First-principles data

[r2SCAN meta-GGA] trigonal B5AlAs2Sb4 [P3m1]: E_form = 0.27 eV atom⁻¹
[DFT (PBEsol)] Ag2CdSiS2Se2 [Fmm2]: polycrystalline shear wave velocity = 1.800 km s⁻¹, ΘD (elastic) = 212.1 K
[DFT (PBEsol)] white tin (tin), +1% [100] uniaxial strain: atomic volume = 26.9 Å³/atom [experiment: unstrained Sn (I41/amd): volume 27.06 Å³/atom (298 K, diffraction)]
[r2SCAN+rVV10] tetragonal TiMoNi [I4mm]: atomic volume = 13.8 Å³/atom